Simulation summary

When a sheet of GeSc2Se2Te2 is calculated with PBE (remark: doubtful), the work function is 5.58 eV. We ran vdW-DF-cx on ZnSiPAs [R3m] (-2% (0001) biaxial strain) and found that its density of states at the Fermi level is 0.306 states/eV per atom, its mean Fermi velocity ⟨v_F⟩ is 4.609 10⁵ m/s, its strain-induced change in total energy is 7.382 meV per atom and its average of the two in-plane principal stresses (tension taken as positive) is -2.956 GPa. We ran WC on AlBN2 [P-4m2] (-1% (110) biaxial strain) and found that its theoretical electronic band gap is 2.88 eV. When ordered Ga0.25Al0.75N [P-43m] (+2% (001) biaxial strain) is calculated with PBE, the V/N is 11.1 A^3/atom. We ran HSE06 on TaTiPb2O6 [P4/mmm] (+1% strain applied along the [100] axis) (remark: doubtful) and found that its largest local spin magnetic moment μ_spin is 0.000 μB. We ran r2SCAN on RbAu3S2 [C2/m] (-2.25% uniaxial strain along [010]) and found that its a-axis length is 19.86 Å, its unit cell dimension b is 4.327 Å, its lattice constant c is 8.465 Å, its density is 7.421 g/cm3, its avg. NN distance r_NN is 2.476 Å and its shortest S nearest-neighbour distance is 2.297 Å. When Ga8N5P3 [P3m1] is calculated with r2SCAN+D3(BJ), the density is 4.517 g/cm3, the avg. NN distance r_NN is 2.050 Å, the a-axis length is 3.222 Å, the lattice constant c is 29.47 Å and the mean first-shell distance at the Ga site is 1.983 Å. When a sheet of NiPtO4 (+1% biaxial strain in its plane) is calculated with PBE, the theoretical min. direct gap is 0.553 eV. When ordered Mg0.5Hg0.5F2 [Cmmm] (-1.6% (100) biaxial strain) is calculated with PBE, the V/N is 14.1 A^3/atom. We ran PET-MAD-S 1.6 (machine-learned potential) on Os4LaSb12 [Im-3] and found that its formation energy is -0.22 eV/atom. When β-silicon nitride [P6_3/m] (-0.8% (0001) biaxial strain) is calculated with PBE (remark: doubtful: it includes the strain energy of another functional's geometry), the strain-induced change in total energy is 9.822 meV per atom. We ran rSCAN on TaVO5 [Pmc21] (remark: doubtful: it includes the strain energy of another functional's geometry) and found that its formation energy is -2.64 eV/atom. When a sheet of boron arsenide (BAs) is calculated with PBE, the avg. NN distance r_NN is 1.953 Å, the separation of the outermost nuclei along the surface normal is 0.000 Å, the a-axis length is 3.383 Å and the mean bond length between the As site and its 3 nearest neighbours is 1.953 Å. When ordered ZnSe0.5Te0.5 [P3m1] is calculated with HSE06@PBE, the theoretical min. direct gap is 1.198 eV. Experimentally, ZnSe0.5Te0.5 (alloy, F-43m) has a band gap of 2.3 eV. We ran CHGNet 0.3.0 (machine-learned potential) on magnesium sulfate (MgSO4) [Cmcm] (shear strain of +5.4% between the [010] and [100] directions) and found that its strain-induced change in total energy is 3.535 meV per atom and its shear stress τ is 1.769 GPa. When SnY2ZnS6 [P-6m2] is calculated with PBE, the V/N is 24.2 A^3/atom. We ran vdW-DF-cx on MgSnO2 [P3m1] (on the lattice of MgZnO2) and found that its density of states N(E) averaged over approximately E_F ± 0.2 eV is 0.089 states/eV per atom. We ran LDA on Ru2NbTi [Fm-3m] and found that its mean Fermi velocity ⟨v_F⟩ is 3.392 10⁵ m/s. We ran r2SCAN on B1 titanium carbide and found that its V/N is 10.1 A^3/atom. Measurements on it find a volume of 10.13 Å³/atom (diffraction). When GeSiO4 [Pmn21] (+2.4% biaxial strain in the (001) plane) is calculated with PBEsol, the electron band mass is 0.34 m_e. When PbSiGe2 [R3m] is calculated with PBE, the V/N is 27.9 A^3/atom. When Ga4Co [Im-3m] is calculated with LDA, the V/N is 16.0 A^3/atom. When TiGeO4 [Cmmm] is calculated with PBEsol, the V/N is 9.9 A^3/atom. When PdPtSi2 [Pmc2_1] ((010) plane strained biaxially by +3.6%, remaining dimensions unchanged) is calculated with PBEsol, the density of states N(E) averaged over approximately E_F ± 0.2 eV is 0.254 states/eV per atom, the strain-induced change in total energy is 41.02 meV per atom and the average of the two in-plane principal stresses (tension taken as positive) is 11.74 GPa. When Cd3SeTe2 [P3m1] (ordered P3m1 structure with 33% unlike-atom pairs) is calculated with HSE06@PBE, the theoretical electronic band gap is 1.01 eV. When Sr2ZrSnO6 [P4/mcc] is calculated with rigid-ion Morse (force field), the highest zone-center phonon frequency of the computed cell is 927.6 cm^-1 and the energy difference ΔE with respect to the I4/m ordered configuration is 1.502 meV per atom. When ordered Ga0.5Al0.5As0.5Sb0.5 [P3m1] (+1.6% axial strain along [0001] at fixed cross-section) is calculated with LDA (remark: without LO-TO splitting), the ω_max(Γ) is 325 cm^-1. We ran r2SCAN on Cs2FBr [R-3m] and found that its lowest ω_opt(Γ) (< 0 if imaginary) is 47.96 cm^-1 and its relative permittivity ε_r (electronic contribution, averaged over directions) is 2.467. When cubic NbSrO3 is calculated with SevenNet-l3i5 (machine-learned potential), the bulk elastic modulus is 169 GPa. When cubic lead titanate [Pm-3m] (Pm-3m starting model) is calculated with MS2, the V/N is 12.1 A^3/atom. In experiments on PbTiO3 (P4mm), the volume is 12.68 Å³/atom (298 K, diffraction). When a sheet of ordered ScSbSe1.5Te1.5 is calculated with LDA (remark: doubtful), the E_vac − E_CBM is 4.88 eV. We ran PBE on ordered Cd0.75Hg0.25S0.5Se0.5 [Pmm2] and found that its a-axis length is 4.304 Å, its unit cell dimension b is 8.604 Å, its lattice constant c is 6.079 Å, its density is 5.605 g/cm3 and its avg. NN distance r_NN is 2.611 Å.